{"compound": "Ti2Sn2WSe10", "system": "isolated sheet", "method": "HSE06", "remark": "doubtful: this k-mesh is coarse for a metal", "work function [eV]": 5.62}
{"compound": "Cu4Zn", "space_group": "P-6m2", "method": "PET-OMAD-S (machine-learned potential)", "volume [Å³/atom]": 11.7}
{"compound": "ordered MoSe1.75Te0.25", "space_group": "Pm, #6", "system": "+1.5% (001) biaxial strain", "method": "PBE+D3(BJ)", "theoretical smallest direct gap [eV]": 1.033}
{"compound": "ordered Sn0.25Si0.75", "space_group": "R-3m, #166", "method": "GFN1-xTB (tight binding)", "lowest optical phonon at the zone centre (negative if imaginary) [cm⁻¹]": 52.04}
{"compound": "SiWO4", "space_group": "Cmmm, #65", "method": "LDA", "density of states within about 0.2 eV of the Fermi level [states/eV per atom]": 0.224}
{"compound": "Ca2SnO4", "space_group": "P2_1/c, #14", "method": "r²SCAN", "formation energy [eV/atom]": -2.55}
{"compound": "V5P4Br4", "space_group": "Cm, #8", "system": "+2% (001) biaxial strain", "method": "MACE-MPA-0 (machine-learned potential)", "volume [Å³/atom]": 20.5}
{"compound": "CsLuS2", "space_group": "P6_3/mmc, #194", "system": "+1.5% (0001) biaxial strain", "method": "PET-OMAD-S+D3(BJ) (machine-learned potential)", "energy relative to the unstrained cell [meV/atom]": 2.903, "mean in-plane stress, positive in tension [GPa]": 1.117}
{"compound": "rutile VO2", "space_group": "P42/mnm", "system": "+2.4% uniaxial strain along [001]", "method": "PBE", "density of states within about 0.2 eV of the Fermi level [states/eV per atom]": 0.515, "spin polarisation near the Fermi level [%]": 99.83, "largest spin moment on one atom [μB]": 1.190}
{"compound": "InBP2", "space_group": "R3m", "system": "-2% biaxial strain in the (0001) plane", "method": "PBE+D3", "volume [Å³/atom]": 17.6}
{"compound": "Rb2PbO3", "space_group": "Cmc2_1, #36", "system": "-2% (001) biaxial strain", "method": "PBE", "theoretical band gap [eV]": 1.32}
{"compound": "θ-Al2O3", "space_group": "C2/m, #12", "system": "+2% (001) biaxial strain", "method": "WC", "electron effective mass [m_e]": 0.35}
{"compound": "MnCoP", "space_group": "Pnma", "method": "PW91", "remark": "doubtful: it includes the strain energy of another functional's geometry", "formation energy [eV/atom]": -0.60}
{"compound": "ZrPtSi", "space_group": "F-43m, #216", "method": "PBE", "formation energy [eV/atom]": -1.03}
{"compound": "CdAsTe3", "space_group": "C2/m", "system": "-1% biaxial strain in the (001) plane", "method": "PBE+D3(BJ)", "lattice constant a [Å]": 6.941, "lattice constant b [Å]": 12.07, "lattice constant c [Å]": 7.575, "density [g/cm³]": 6.255, "mean distance to the nearest neighbour [Å]": 2.647, "shortest distance from As to its first shell of neighbours [Å]": 2.538}
{"compound": "TaNbCN", "space_group": "P3m1, #156", "system": "+1.5% strain applied along the [0001] axis", "method": "LAK", "density of states within about 0.2 eV of the Fermi level [states/eV per atom]": 0.519, "mean Fermi velocity [10⁵ m/s]": 4.045}
{"compound": "β-quartz GeO2", "method": "r²SCAN", "theoretical band gap [eV]": 3.92, "measured": "GeO2 (rutile, P42/mnm): band gap 4.68 eV (10 K, optical absorption)"}
{"compound": "ordered TiSe1.5S1.5", "system": "isolated sheet", "method": "r2SCANh", "remark": "doubtful: the step to a band edge, which was taken from another method's bands, may not hold here", "theoretical smallest direct gap [eV]": 0.959}
{"compound": "ordered In0.5Ga0.5P", "space_group": "P3m1, #156", "system": "+1.8% shear deformation between [1-100] and [11-20]", "method": "PBEsol", "mean distance to the nearest neighbour [Å]": 2.402, "shortest distance from In to its first shell of neighbours [Å]": 2.490, "longest distance from In to its first shell of neighbours [Å]": 2.544}
{"compound": "MoSi7C8", "space_group": "R3m, #160", "method": "r²SCAN", "density of states within about 0.4 eV of the Fermi level [states/eV per atom]": 0.114}
{"compound": "AlB3N4", "space_group": "Pm", "method": "PBE0@PBE", "theoretical band gap [eV]": 4.92}
{"compound": "CrPS4", "system": "isolated sheet, biaxial strain ε∥ = +0.5%", "method": "PBE", "largest spin moment on one atom [μB]": 3.136}
{"compound": "TiO2", "space_group": "Fd-3m, #227", "system": "at p = 4.5 GPa", "method": "GFN1-xTB (tight binding)", "remark": "doubtful", "hole mass (harmonic mean over directions) [m_e]": 2.131, "measured": "TiO2 (anatase, I41/amd) at ambient pressure: hole mass 0.8 m_e (298 K)"}
{"compound": "Li7Sn2", "space_group": "Cmmm", "system": "+1.5% uniaxial strain along [010]", "method": "LDA", "density of states within about 0.4 eV of the Fermi level [states/eV per atom]": 0.165}